Simulation summary

Task: estimate the r²SCANh result for BaNi2(AsO4)2 [R-3].
Answer: energy gap at the r²SCANh level 4.43 eV and r²SCANh direct–fundamental gap difference 0.00 eV

Q: What does DFT (r2SCAN) give for Sr3Cd2Sb4 [C2/m]?
A: The mean atomic volume is 32.0 Å³/atom.

Task: estimate the DFT (r2SCAN) result for Li2NiGe2 [I41/amd].
Answer: E_f -0.32 eV atom⁻¹

Task: estimate the r²SCAN+rVV10 result for rock-salt calcium polonide.
Answer: E_f -1.63 eV atom⁻¹

Experiment gives AlP3O9 (P21/c) a volume of 13.98 Å³/atom (296 K, diffraction).
Task: estimate the r²SCAN+rVV10 result for aluminum metaphosphate (AlP3O9) [Cc].
Answer: mean atomic volume 11.5 Å³/atom

Q: What does DFT (r2SCAN) give for Zr2S [Pnnm]?
A: The E_f is -1.25 eV atom⁻¹.

Task: estimate the DFT (r2SCAN) result for MgAl2S4 [I-4].
Answer: mass density 2.21 g/cm^3, energy relative to competing phases 7 meV per atom and cohesive energy of the solid 4.35 eV atom⁻¹

Task: estimate the DFT (r2SCAN) result for TiNiSi-type MnCoSi.
Answer: energy of antiparallel relative to parallel spins with identical cell and atomic positions 83.7 meV per magnetic atom, Δ(E_AFM − EFM) per +1% volumetric strain -2.80 meV per magnetic atom, ratio of magnetic moment magnitudes, parallel to antiparallel spin order 0.99 and relative volume excess of the ferromagnetic state over the antiparallel spin state -1.53 %